Relaxed structures from a DFT study of interstitial Pt in LiNbO3 (R3c)

They can include metastable forms and reference structures, such as a clean host or a free molecule. Learned potentials proposed many of the starting structures, and made any amorphous part.

A periodic cell (Li38Nb38O114Pt), relaxed in r2SCAN:
191
Lattice="7.7065 10.3818 4.6279 12.8441 -1.4831 -4.6279 -5.1376 11.8649 -4.6279" pbc="T T T"
O 8.399 8.973 -7.681
O 6.127 10.483 -7.675
O 8.563 11.677 -7.711
Li 7.704 13.335 -6.97
Li 5.136 8.895 -6.938
Li 10.263 8.897 -6.939
Nb 10.231 5.96 -6.282
Nb 2.574 10.378 -6.228
Nb 7.712 10.404 -6.24
Nb 10.246 14.858 -6.222
O 12.119 3.004 -5.411
O 9.3 4.575 -5.372
O 6.834 5.76 -5.367
O 11.953 5.787 -5.419
O 9.598 7.495 -5.369
O 6.721 9.039 -5.371
O 11.868 9.038 -5.364
O -0.864 10.21 -5.364
O 4.252 10.211 -5.353
O 9.389 10.227 -5.373
O 1.893 11.938 -5.371
O 12.147 11.945 -5.367
O 7.012 11.953 -5.379
O 4.161 13.468 -5.364
O 9.26 13.45 -5.38
O 6.844 14.759 -5.364
O 4.465 7.478 -5.343
O 1.583 9.025 -5.339
O 11.913 14.708 -5.341
O 9.445 16.313 -5.241
O 11.947 17.892 -5.158
Li 10.255 2.931 -4.621
Li 2.587 7.435 -4.559
Li 7.711 7.443 -4.637
Li 12.838 7.426 -4.628
Li 0.007 11.875 -4.649
Li 5.14 11.875 -4.627
Li 10.268 11.884 -4.627
Li 12.881 16.285 -4.55
Li 7.719 16.309 -4.19
Nb 12.812 4.429 -4.136
Nb 10.272 -0.049 -3.946
Nb 7.725 4.473 -3.936
Nb 0.031 8.915 -3.884
Nb 5.161 8.911 -3.919
Nb 10.298 8.918 -3.922
Nb -2.59 13.341 -3.933
Nb 2.562 13.358 -3.927
Nb 7.723 13.358 -3.934
Nb 12.837 13.359 -3.924
Nb 10.282 17.785 -3.909
Nb 15.39 17.846 -3.949
O 8.596 -0.199 -3.069
O 5.845 1.547 -3.06
O 10.948 1.515 -3.057
O 8.723 3.099 -3.061
O 6.057 4.276 -3.07
O 13.429 5.949 -3.058
O 8.424 6.005 -3.053
O 6.19 7.55 -3.087
O 8.617 8.747 -3.057
O 13.74 8.718 -3.068
O 10.977 10.467 -3.06
O 16.099 10.516 -3.089
O -1.578 11.943 -3.068
O 3.563 12.003 -3.06
O 0.873 13.203 -3.07
O 6.024 13.195 -3.076
O 11.156 13.192 -3.058
O 3.242 14.904 -3.056
O 16.422 16.458 -3.068
O 3.577 3.078 -3.033
O 13.745 3.176 -2.983
O 11.216 4.268 -3.045
O 3.249 5.993 -3.013
O 1.041 7.584 -3.001
O 11.267 7.562 -3.041
O 3.489 8.719 -3.034
O -1.664 8.752 -3.041
O 0.711 10.475 -3.045
O 5.836 10.458 -3.048
O 8.695 12.002 -3.049
O 13.823 12 -3.05
O 16.293 13.2 -3.048
O 8.374 14.878 -2.986
O 13.52 14.901 -3.047
O 11.25 16.424 -2.989
O 0.997 16.521 -3.032
O 6.15 16.457 -3.007
O 3.509 17.628 -3.041
O 8.609 17.614 -2.968
O 13.759 17.615 -3.014
O 10.938 19.326 -3.009
O -1.922 14.751 -2.929
Li 5.173 5.947 -2.353
Li 0.03 5.957 -2.428
Li 2.59 10.395 -2.358
Li 7.724 1.477 -2.322
Li 10.315 5.943 -2.344
Li 7.721 10.394 -2.305
Li 12.839 10.393 -2.297
Li 10.267 14.83 -2.294
Li -0.008 14.893 -2.33
Li 5.131 14.859 -2.312
Li 15.406 14.86 -2.329
Li 7.723 19.274 -2.282
Nb 0.01 2.918 -1.656
Nb 17.94 7.286 -1.668
Nb -0.064 11.903 -1.661
Nb 5.165 2.97 -1.617
Nb 10.271 2.954 -1.63
Li 12.853 4.472 -1.636
Nb 7.755 7.433 -1.628
Nb 12.91 7.424 -1.618
Nb 5.167 11.909 -1.629
Nb 10.294 11.883 -1.604
Nb 15.416 11.887 -1.607
Nb 2.559 16.338 -1.621
Nb 12.842 16.32 -1.591
Nb 5.174 20.761 -1.615
Nb 2.655 7.452 -1.515
Nb 7.725 16.332 -1.521
O 4.47 7.302 -0.952
O 1.887 0.049 -0.767
O 4.534 4.55 -0.803
O 1.588 6.01 -0.801
O 9.431 7.245 -0.755
O 17.357 8.908 -0.757
O 1.89 9.025 -0.781
O 7.07 8.993 -0.77
O 14.433 10.499 -0.756
O 4.143 10.552 -0.763
O 1.664 11.774 -0.768
O 4.146 1.633 -0.721
O 1.672 2.798 -0.72
O 6.847 2.798 -0.749
O 9.612 4.505 -0.738
O 11.934 5.99 -0.749
O 6.776 6.072 -0.724
O 14.531 7.26 -0.678
O 12.18 8.948 -0.745
O 9.312 10.517 -0.747
O 19.574 10.497 -0.743
O 6.827 11.708 -0.741
O 11.973 11.697 -0.741
O 17.086 11.671 -0.744
O 4.454 13.436 -0.749
O 9.611 13.422 -0.731
O 14.736 13.421 -0.735
O 6.723 14.946 -0.705
O 1.546 14.98 -0.745
O 11.876 14.951 -0.696
O 4.239 16.138 -0.736
O 9.406 16.157 -0.683
O 1.894 17.859 -0.715
O 7.019 17.863 -0.671
O 4.16 19.409 -0.749
O 1.67 20.569 -0.74
Li 2.63 4.423 -0.154
Li 5.218 9.005 -0.088
Li 7.723 4.456 0.013
Li 10.302 8.914 -0.002
Li 15.459 8.896 -0.006
Li 12.861 13.348 0.016
Li 2.568 13.438 -0.019
Li 7.729 13.355 -0.002
Li 5.125 17.811 0.002
Nb 2.505 10.551 0.599
Nb 10.302 5.931 0.693
Nb 5.183 6.037 0.652
Nb 7.721 10.366 0.699
Nb 12.869 10.38 0.698
Nb 5.132 14.839 0.707
Nb 10.303 14.839 0.732
O 3.416 5.318 1.388
Pt 3.105 7.278 1.54
O 6.045 7.533 1.539
O 10.994 7.474 1.56
O 8.746 9.028 1.556
O 13.842 9.025 1.593
O 3.575 9.234 1.573
O 6.072 10.215 1.567
O 11.194 10.212 1.57
O 8.415 11.941 1.567
O 6.117 13.46 1.577
O 8.607 14.654 1.578
O 5.832 16.382 1.566
Li 7.794 7.443 2.332
Li 5.135 11.819 2.319
Li 10.304 11.854 2.31
Li 7.698 10.361 4.604

A periodic cell (Li38Nb38O114Pt, charge +1, atomic moments summing to 0.9 μB), relaxed in r2SCAN:
191
Lattice="7.7065 10.3818 4.6279 12.8441 -1.4831 -4.6279 -5.1376 11.8649 -4.6279" pbc="T T T"
Li 7.718 10.388 -9.226
O 8.395 8.952 -7.653
O 6.127 10.492 -7.663
O 8.565 11.663 -7.697
Li 7.711 13.333 -6.959
Li 5.137 8.897 -6.933
Li 10.26 8.893 -6.922
Nb 10.249 5.947 -6.254
Nb 2.571 10.379 -6.231
Nb 7.706 10.402 -6.228
Nb 10.238 14.832 -6.199
O 12.133 3.017 -5.409
O 9.302 4.577 -5.351
O 6.826 5.761 -5.365
O 11.967 5.788 -5.413
O 4.462 7.478 -5.356
O 9.594 7.485 -5.359
O 1.578 9.023 -5.351
O 6.716 9.026 -5.353
O -0.87 10.21 -5.359
O 4.251 10.206 -5.363
O 9.38 10.219 -5.358
O 1.896 11.926 -5.359
O 7.003 11.943 -5.361
O 12.148 11.936 -5.354
O 9.255 13.427 -5.367
O 4.16 13.471 -5.354
O 6.838 14.753 -5.35
O 11.865 17.876 -5.374
O 11.855 9.031 -5.349
O 11.911 14.694 -5.328
O 9.424 16.288 -5.233
Li 10.262 2.947 -4.612
Li 2.581 7.429 -4.626
Li 7.707 7.428 -4.627
Li 12.839 7.424 -4.611
Li 0.009 11.876 -4.638
Li 5.129 11.871 -4.615
Li 10.264 11.871 -4.613
Li 12.862 16.31 -4.588
Li 7.709 16.3 -4.182
Nb 12.829 4.433 -4.113
Nb 10.28 -0.013 -3.913
Nb 7.711 4.466 -3.926
Nb 0.002 8.927 -3.905
Nb 5.162 8.91 -3.929
Nb 10.285 8.91 -3.915
Nb -2.584 13.333 -3.923
Nb 7.709 13.35 -3.917
Nb 2.559 13.358 -3.916
Nb 12.837 13.359 -3.91
Nb 10.257 17.796 -3.924
Nb 15.416 17.81 -3.914
O 8.599 -0.186 -3.056
O 8.723 3.103 -3.051
O 6.045 4.269 -3.059
O 3.462 8.731 -3.059
O 13.719 8.721 -3.059
O 16.094 10.52 -3.076
O -1.578 11.937 -3.058
O 3.563 12.001 -3.05
O 0.873 13.189 -3.058
O 6.018 13.187 -3.056
O 5.84 1.54 -3.049
O 10.966 1.535 -3.038
O 3.578 3.078 -3.036
O 13.759 3.165 -2.98
O 11.224 4.268 -3.033
O 13.427 5.945 -3.042
O 3.27 5.992 -3.043
O 8.397 6.006 -3.043
O 6.137 7.545 -3.041
O 1.005 7.55 -3.042
O 11.25 7.552 -3.03
O -1.676 8.745 -3.043
O 8.594 8.736 -3.048
O 5.82 10.449 -3.04
O 0.705 10.452 -3.03
O 10.958 10.457 -3.048
O 8.684 11.996 -3.033
O 13.819 11.999 -3.034
O 11.15 13.184 -3.043
O 16.29 13.2 -3.03
O 3.243 14.899 -3.038
O 8.367 14.874 -2.98
O 13.526 14.898 -3.044
O 11.273 16.447 -3.041
O 16.415 16.434 -3.045
O 1.006 16.488 -3.023
O 6.146 16.452 -2.999
O 3.499 17.615 -3.037
O 8.614 17.616 -2.975
O 13.741 17.624 -3.047
O 10.959 19.32 -3.043
Pt 16.016 5.8 -2.867
O -1.925 14.754 -2.928
Li 0 5.938 -2.424
Li 7.718 1.483 -2.309
Li 5.154 5.926 -2.32
Li 10.298 5.93 -2.335
Li 2.586 10.41 -2.343
Li 7.705 10.393 -2.305
Li 12.829 10.395 -2.291
Li 5.129 14.849 -2.3
Li 10.272 14.845 -2.308
Li 15.401 14.843 -2.303
Li -0.01 14.873 -2.308
Li 7.717 19.275 -2.289
Nb 0.015 2.926 -1.637
Nb 5.158 2.963 -1.607
Nb 10.266 2.963 -1.614
Li 12.845 4.468 -1.62
Nb 7.745 7.439 -1.623
Nb 12.88 7.429 -1.612
Nb 18.049 7.415 -1.644
Nb 2.59 7.462 -1.644
Nb -0.066 11.893 -1.642
Nb 5.148 11.899 -1.611
Nb 10.29 11.884 -1.602
Nb 15.413 11.88 -1.593
Nb 2.572 16.329 -1.597
Nb 12.842 16.32 -1.603
Nb 5.159 20.762 -1.609
Nb 7.712 16.315 -1.516
O 1.878 0.045 -0.755
O 4.528 4.534 -0.78
O 1.618 6.047 -0.759
O 4.286 7.278 -0.786
O 7.044 8.984 -0.754
O 1.658 11.748 -0.758
O 4.141 1.62 -0.716
O 1.677 2.796 -0.709
O 6.843 2.79 -0.74
O 9.599 4.513 -0.732
O 11.918 5.988 -0.738
O 6.732 6.074 -0.723
O 9.407 7.244 -0.735
O 14.506 7.265 -0.677
O 12.161 8.95 -0.733
O 17.357 8.935 -0.724
O 1.902 8.971 -0.721
O 4.13 10.538 -0.744
O 9.294 10.511 -0.732
O 14.425 10.497 -0.744
O 19.572 10.507 -0.726
O 6.814 11.7 -0.728
O 11.961 11.691 -0.731
O 17.087 11.676 -0.726
O 4.449 13.43 -0.731
O 9.6 13.412 -0.718
O 14.733 13.422 -0.726
O 6.72 14.939 -0.688
O 1.55 14.977 -0.728
O 11.862 14.951 -0.725
O 4.246 16.138 -0.721
O 9.403 16.149 -0.695
O 1.897 17.873 -0.725
O 7.011 17.861 -0.688
O 4.152 19.406 -0.737
O 1.696 20.612 -0.706
Li 2.631 4.433 -0.112
Li 5.184 8.984 -0.077
Li 7.723 4.45 0.015
Li 10.296 8.908 0.008
Li 15.446 8.899 0
Li 12.855 13.348 0.015
Li 2.56 13.421 -0.003
Li 7.716 13.351 0.012
Li 5.134 17.802 0.01
Nb 2.501 10.535 0.632
Nb 10.297 5.928 0.704
Nb 5.218 6.004 0.683
Nb 7.738 10.373 0.689
Nb 12.861 10.379 0.709
Nb 5.125 14.831 0.727
Nb 10.3 14.827 0.722
O 3.443 5.334 1.436
O 6.027 7.524 1.549
O 10.981 7.474 1.57
O 8.728 9.025 1.567
O 13.844 9.019 1.587
O 3.548 9.253 1.647
O 6.059 10.219 1.582
O 11.183 10.206 1.581
O 8.407 11.933 1.578
O 6.122 13.462 1.59
O 8.615 14.654 1.589
O 5.822 16.38 1.578
Li 7.795 7.415 2.335
Li 5.13 11.867 2.324
Li 10.303 11.855 2.322

A periodic cell (Li38Nb38O114Pt, charge -2), relaxed in r2SCAN with forces of up to 0.10 eV/Å left:
191
Lattice="7.7065 10.3818 4.6279 12.8441 -1.4831 -4.6279 -5.1376 11.8649 -4.6279" pbc="T T T"
O 8.589 11.681 -7.673
O 8.428 8.96 -7.624
O 6.148 10.514 -7.6
Li 5.146 8.903 -6.992
Li 7.712 13.368 -6.97
Li 10.275 8.907 -6.915
Nb 10.237 5.947 -6.254
Nb 2.558 10.388 -6.253
Nb 10.314 14.84 -6.264
Nb 7.716 10.407 -6.227
O 12.169 3.031 -5.375
O 11.939 5.756 -5.375
O 4.425 7.461 -5.351
O 9.594 7.492 -5.352
O 1.606 9.012 -5.357
O 6.738 9 -5.352
O 11.816 9.055 -5.379
O -0.862 10.206 -5.413
O 4.253 10.212 -5.367
O 1.874 11.909 -5.366
O 12.128 11.954 -5.37
O 4.145 13.464 -5.379
O 9.264 13.453 -5.374
O 6.833 14.665 -5.352
O 9.29 4.578 -5.347
O 6.814 5.776 -5.349
O 9.385 10.237 -5.33
O 7.006 11.912 -5.328
O 11.952 14.663 -5.332
O 9.59 16.363 -5.348
O 11.853 17.882 -5.321
Li 12.766 7.442 -4.68
Li 10.295 2.943 -4.612
Li 2.543 7.39 -4.598
Li 7.738 7.404 -4.613
Li -0.001 11.859 -4.635
Li 5.114 11.903 -4.634
Li 10.275 11.883 -4.617
Li 7.72 16.322 -4.619
Li 12.862 16.3 -4.595
Li 15.392 20.743 -4.631
Nb 5.157 8.893 -4.006
Nb -2.589 13.35 -3.951
Nb 10.255 -0.064 -3.938
Nb 7.688 4.396 -3.945
Nb 12.834 4.461 -3.95
Nb -0.016 8.943 -3.937
Nb 10.276 8.917 -3.918
Nb 12.829 13.339 -3.911
Nb 2.555 13.372 -3.935
Nb 7.764 13.362 -3.94
Nb 10.289 17.783 -3.893
Nb 15.389 17.865 -3.929
O 5.85 1.525 -3.066
O 10.97 1.565 -3.051
O 13.841 3.105 -3.063
O 11.16 4.275 -3.068
O 8.367 5.993 -3.059
O 11.229 7.524 -3.053
O 0.974 7.555 -3.082
O 13.642 8.725 -3.096
O 0.664 10.515 -3.128
O 16.056 10.572 -3.118
O -1.602 11.972 -3.074
O 3.582 12.003 -3.11
O 0.87 13.203 -3.069
O 6.042 13.183 -3.074
O 6.169 16.414 -3.053
O 10.978 19.336 -3.054
O 8.588 -0.166 -3.035
O 3.574 3.088 -3.026
O 8.689 3.084 -3.043
O 6.018 4.271 -3.045
O 3.213 6.015 -3.042
O 13.509 5.994 -3.045
O 6.105 7.564 -3.004
O 3.529 8.736 -2.971
O 8.594 8.725 -3.049
O -1.662 8.767 -3.033
O 5.81 10.37 -2.975
O 10.971 10.447 -3.034
O 8.7 11.979 -3.033
O 13.782 11.999 -2.999
O 11.144 13.18 -3.04
O 16.316 13.232 -3.024
O -1.891 14.811 -3
O 3.278 14.865 -3.039
O 8.416 14.884 -3.029
O 13.511 14.894 -3.031
O 1.028 16.384 -2.971
O 11.252 16.413 -3.012
O 16.447 16.455 -3.044
O 3.516 17.571 -3.02
O 8.603 17.619 -3.028
O 13.733 17.618 -3.013
O 16.219 7.958 -2.532
Li 2.551 10.44 -2.358
Li 7.717 1.484 -2.296
Li 0.001 5.948 -2.309
Li 5.099 5.913 -2.317
Li 10.279 5.891 -2.323
Li 7.722 10.376 -2.293
Li 12.827 10.386 -2.29
Li 0.005 14.846 -2.308
Li 10.274 14.824 -2.268
Li 5.141 14.872 -2.295
Li 15.417 14.86 -2.33
Li 7.696 19.269 -2.323
Li 15.261 5.817 -2.105
Nb 10.313 2.921 -1.638
Nb -0.003 2.961 -1.621
Nb 5.132 2.956 -1.598
Nb 7.755 7.37 -1.629
Nb 12.828 7.424 -1.629
Nb 2.473 7.532 -1.607
Nb 15.445 11.825 -1.649
Nb -0.047 11.896 -1.646
Nb 10.279 11.868 -1.59
Nb 5.153 11.963 -1.648
Nb 2.542 16.299 -1.582
Nb 7.711 16.321 -1.59
Nb 12.854 16.297 -1.601
Nb 5.151 20.765 -1.632
Li 5.202 9.059 -1.237
O 1.602 9.187 -0.977
O 4.33 7.07 -0.859
O 1.871 0.043 -0.753
O 6.847 2.771 -0.761
O 9.615 4.499 -0.752
O 11.852 6.041 -0.756
O 7.057 8.946 -0.764
O 4.061 10.65 -0.837
O 1.63 11.815 -0.763
O 4.148 1.571 -0.742
O 1.699 2.795 -0.747
O 4.513 4.442 -0.668
O 6.762 6.032 -0.691
O 1.571 6.094 -0.747
O 9.407 7.24 -0.733
O 14.466 7.197 -0.699
O 12.153 8.964 -0.742
O 9.294 10.501 -0.732
O 14.443 10.474 -0.748
O 19.615 10.533 -0.68
O 6.801 11.67 -0.723
O 11.965 11.691 -0.728
O 17.1 11.676 -0.73
O 9.595 13.404 -0.718
O 14.743 13.418 -0.743
O 4.464 13.46 -0.732
O 1.588 14.923 -0.682
O 6.748 14.943 -0.716
O 11.865 14.942 -0.709
O 4.279 16.12 -0.739
O 9.399 16.133 -0.731
O 7.015 17.863 -0.735
O 4.179 19.398 -0.739
O 1.732 20.554 -0.655
O 17.487 8.939 -0.614
O 1.932 17.772 -0.604
Li 15.504 8.839 -0.139
Li 7.737 4.412 0.026
Li 2.611 4.499 0.003
Li 10.28 8.904 0.022
Li 7.715 13.335 0.03
Li 12.858 13.332 0.011
Li 2.593 13.371 0.026
Li 5.109 17.798 0.012
Pt 3.763 8.229 0.633
Nb 2.43 10.458 0.585
Nb 10.294 5.891 0.687
Nb 5.255 6.004 0.745
Nb 7.679 10.356 0.699
Nb 12.874 10.373 0.696
Nb 5.137 14.866 0.715
Nb 10.284 14.852 0.727
O 3.507 5.582 1.592
O 10.96 7.455 1.562
O 8.736 9.018 1.558
O 13.836 8.995 1.584
O 6.064 10.19 1.643
O 11.189 10.209 1.57
O 8.381 11.915 1.564
O 6.126 13.471 1.59
O 8.603 14.666 1.579
O 5.855 16.393 1.579
O 6.194 7.244 1.87
Li 5.092 11.821 2.308
Li 10.276 11.861 2.295
Li 7.935 7.396 2.396
Nb 5.146 8.768 2.909

A periodic cell (Li38Nb38O114Pt, charge -1, atomic moments summing to 0.9 μB), relaxed in r2SCAN with forces of up to 0.11 eV/Å left:
191
Lattice="7.7065 10.3818 4.6279 12.8441 -1.4831 -4.6279 -5.1376 11.8649 -4.6279" pbc="T T T"
O 8.412 8.973 -7.687
O 6.134 10.465 -7.679
O 8.565 11.678 -7.716
Li 5.139 8.882 -6.984
Li 7.704 13.339 -6.979
Li 10.27 8.897 -6.944
Nb 10.234 5.957 -6.289
Nb 2.589 10.385 -6.242
Nb 7.721 10.406 -6.248
Nb 10.24 14.866 -6.234
O 12.115 2.988 -5.411
O 9.307 4.573 -5.375
O 6.842 5.757 -5.376
O 11.956 5.784 -5.42
O 9.603 7.498 -5.377
O 1.59 9.028 -5.351
O 6.738 9.033 -5.373
O 11.877 9.043 -5.374
O -0.859 10.21 -5.37
O 4.261 10.222 -5.356
O 9.398 10.233 -5.384
O 1.892 11.937 -5.384
O 7.016 11.95 -5.386
O 12.149 11.943 -5.381
O 9.27 13.45 -5.382
O 4.154 13.475 -5.373
O 6.851 14.747 -5.362
O 4.47 7.474 -5.348
O 11.914 14.709 -5.349
O 9.444 16.313 -5.236
O 11.976 17.892 -5.114
Li 0.018 11.881 -4.662
Li 10.259 2.924 -4.615
Li 2.594 7.436 -4.597
Li 7.72 7.437 -4.643
Li 12.852 7.415 -4.644
Li 5.142 11.89 -4.646
Li 10.272 11.886 -4.634
Li 12.897 16.27 -4.558
Nb 12.826 4.404 -4.172
Li 7.725 16.316 -4.203
Nb 10.295 -0.061 -3.962
Nb 2.591 13.358 -3.952
Nb 15.394 17.854 -3.961
Nb 7.723 4.464 -3.946
Nb 0.035 8.92 -3.903
Nb 5.18 8.918 -3.937
Nb 10.307 8.916 -3.932
Nb -2.588 13.345 -3.946
Nb 7.727 13.363 -3.943
Nb 12.841 13.362 -3.94
Nb 10.292 17.778 -3.911
O 8.6 -0.212 -3.085
O 5.837 1.537 -3.076
O 10.949 1.499 -3.056
O 8.709 3.088 -3.07
O 6.052 4.273 -3.083
O 8.424 6 -3.064
O 6.188 7.546 -3.089
O 3.5 8.738 -3.059
O 8.621 8.747 -3.068
O 13.745 8.734 -3.075
O 0.721 10.469 -3.054
O 5.855 10.459 -3.054
O 10.98 10.472 -3.073
O 16.107 10.515 -3.102
O -1.573 11.942 -3.08
O 3.575 11.998 -3.069
O 8.699 12.001 -3.059
O 13.824 12.001 -3.062
O 0.887 13.194 -3.088
O 6.03 13.193 -3.082
O 11.162 13.193 -3.069
O 16.3 13.2 -3.061
O 3.249 14.9 -3.059
O 13.529 14.9 -3.058
O 16.435 16.459 -3.078
O 3.573 3.07 -3.04
O 13.761 3.161 -2.989
O 11.2 4.258 -3.008
O 3.25 5.99 -3.031
O 13.407 5.964 -3.018
O 1.044 7.576 -3.024
O 11.262 7.572 -3.035
O -1.651 8.75 -3.044
O 8.38 14.877 -2.99
O 6.152 16.448 -3.01
O 11.25 16.413 -2.981
O 1.005 16.517 -3.045
O 3.51 17.628 -3.042
O 8.615 17.611 -2.966
O 13.772 17.611 -3.014
O 10.946 19.316 -3.001
O -1.915 14.75 -2.941
Li 5.175 5.938 -2.355
Li 0.027 5.953 -2.425
Li 2.602 10.4 -2.376
Li 7.731 1.465 -2.34
Li 10.324 5.939 -2.349
Li 7.732 10.393 -2.311
Li 12.838 10.389 -2.297
Li 10.275 14.824 -2.297
Li 0.006 14.892 -2.349
Li 5.135 14.853 -2.323
Li 15.414 14.86 -2.343
Li 7.73 19.273 -2.295
Nb 0.014 2.918 -1.671
Nb 10.289 2.984 -1.656
Li 12.824 4.493 -1.67
Nb 17.927 7.267 -1.682
Nb -0.057 11.912 -1.682
Nb 5.174 2.954 -1.634
Nb 7.759 7.43 -1.641
Nb 12.946 7.399 -1.643
Nb 2.659 7.454 -1.573
Nb 5.175 11.904 -1.638
Nb 10.298 11.876 -1.618
Nb 15.424 11.879 -1.62
Nb 2.568 16.342 -1.634
Nb 12.845 16.313 -1.594
Nb 5.176 20.759 -1.626
Nb 7.729 16.331 -1.53
O 4.459 7.284 -0.951
O 1.884 0.043 -0.77
O 6.847 2.8 -0.757
O 4.542 4.536 -0.812
O 1.632 6.04 -0.766
O 9.43 7.243 -0.757
O 17.356 8.891 -0.763
O 1.9 9.018 -0.782
O 7.069 8.988 -0.784
O 4.156 10.544 -0.774
O 9.317 10.512 -0.758
O 14.443 10.497 -0.764
O 11.975 11.699 -0.754
O 1.673 11.777 -0.783
O 4.462 13.432 -0.759
O 1.549 14.98 -0.759
O 4.169 19.404 -0.754
O 4.148 1.625 -0.729
O 1.677 2.796 -0.726
O 9.598 4.504 -0.726
O 11.932 5.999 -0.718
O 6.782 6.068 -0.732
O 14.552 7.26 -0.669
O 12.186 8.952 -0.75
O 19.559 10.481 -0.747
O 6.836 11.706 -0.748
O 17.087 11.669 -0.749
O 9.611 13.421 -0.743
O 14.742 13.418 -0.75
O 6.733 14.94 -0.709
O 11.888 14.937 -0.704
O 4.245 16.132 -0.743
O 9.412 16.152 -0.695
O 1.899 17.851 -0.716
O 7.019 17.858 -0.679
O 1.677 20.556 -0.75
Li 2.647 4.421 -0.155
Li 5.216 8.996 -0.109
Li 7.727 4.458 0.011
Li 10.317 8.904 -0.02
Li 15.472 8.9 -0.019
Li 7.734 13.345 -0.009
Li 12.87 13.33 0.009
Li 2.575 13.44 -0.03
Li 5.122 17.809 -0.002
Nb 5.188 6.034 0.639
Nb 2.501 10.55 0.579
Nb 10.315 5.926 0.684
Nb 12.86 10.35 0.674
Nb 7.722 10.358 0.693
Nb 5.139 14.835 0.697
Nb 10.306 14.824 0.716
O 3.428 5.323 1.387
O 6.058 7.531 1.526
O 8.75 9.018 1.549
Pt 3.13 7.281 1.577
O 10.995 7.469 1.564
O 13.841 9.019 1.589
O 3.574 9.239 1.572
O 6.072 10.207 1.559
O 11.19 10.21 1.567
O 8.422 11.921 1.562
O 6.121 13.451 1.565
O 8.611 14.651 1.574
O 5.836 16.376 1.561
Li 7.805 7.444 2.314
Li 5.14 11.804 2.317
Li 10.306 11.845 2.303
Li 7.692 10.359 4.585

A periodic cell (Li16Nb16O48Pt, charge +4), relaxed in r2SCAN with forces of up to 0.54 eV/Å left:
81
Lattice="-5.1376 -8.8986 0 -10.2753 0 0 -5.1376 -2.9662 -9.2559" pbc="T T T"
Nb -12.722 -10.383 -8.64
Nb -18.011 -10.327 -8.639
Nb -10.282 -6.046 -8.638
Nb -15.379 -5.953 -8.453
O -14.522 -10.489 -7.759
O -9.47 -4.437 -7.757
O -11.888 -2.938 -7.758
O -9.377 -10.594 -7.7
O -12.121 -8.843 -7.695
O -9.246 -7.333 -7.693
O -11.877 -6.116 -7.657
O -6.735 -2.833 -7.653
O -17.275 -8.922 -7.649
O -14.366 -7.315 -7.631
O -6.795 -6.172 -7.637
O -14.722 -4.395 -7.629
Li -15.391 -8.842 -7.004
Li -12.881 -4.518 -6.983
Li -7.599 -4.511 -7.002
Li -10.249 -8.922 -6.921
Nb -10.247 -2.986 -6.802
Nb -12.777 -7.506 -6.26
Nb -7.756 -7.442 -6.26
Nb -5.071 -2.915 -6.263
O -10.939 -10.327 -5.369
O -8.696 -8.816 -5.369
O -16.285 -7.662 -5.376
O -11.13 -7.623 -5.359
O -13.458 -5.875 -5.389
O -6.147 -4.327 -5.392
O -16.079 -10.454 -5.339
O -13.805 -8.8 -5.342
O -8.366 -5.913 -5.338
O -11.147 -4.307 -5.345
O -13.717 -3.163 -5.339
O -8.66 -3.113 -5.339
Li -15.395 -5.953 -4.807
Li -12.78 -10.365 -4.665
Li -7.727 -10.387 -4.664
Li -10.23 -6.004 -4.66
Pt -10.246 -2.994 -4.138
Nb -15.435 -8.785 -3.986
Nb -12.912 -4.586 -3.985
Nb -7.53 -4.491 -3.99
Nb -10.246 -8.92 -3.922
O -11.938 -9.15 -3.061
O -4.258 -4.636 -3.053
O -9.397 -4.543 -3.099
O -12.003 -2.963 -3.086
O -9.357 -1.485 -3.074
O -4.086 -1.377 -3.053
O -6.763 -9.105 -3.047
O -14.666 -7.367 -3.039
O -9.598 -7.359 -3.05
O -6.683 -5.874 -3.05
O -11.845 -5.811 -3.039
O -7.008 -2.964 -3.029
Li -12.771 -7.49 -2.369
Li -7.734 -7.454 -2.361
Li -5.092 -2.935 -2.358
Li -10.252 -2.945 -1.779
Nb -5.114 -5.956 -1.639
Nb -10.264 -5.933 -1.611
Nb -7.681 -1.518 -1.608
Nb -2.53 -1.495 -1.609
O -13.516 -8.854 -0.798
O -8.341 -8.85 -0.754
O -11.268 -7.295 -0.755
O -8.564 -6.124 -0.793
O -3.538 -2.885 -0.8
O -6.075 -7.335 -0.735
O -13.719 -6.095 -0.723
O -10.903 -4.407 -0.683
O -5.822 -4.432 -0.737
O -8.689 -2.841 -0.678
O -11.166 -1.701 -0.667
O -6.01 -1.707 -0.746
Li -10.249 -8.914 -0.521
Li -7.747 -4.465 -0.032
Li -12.783 -4.403 -0.032
Li -10.217 -0.078 -0.031
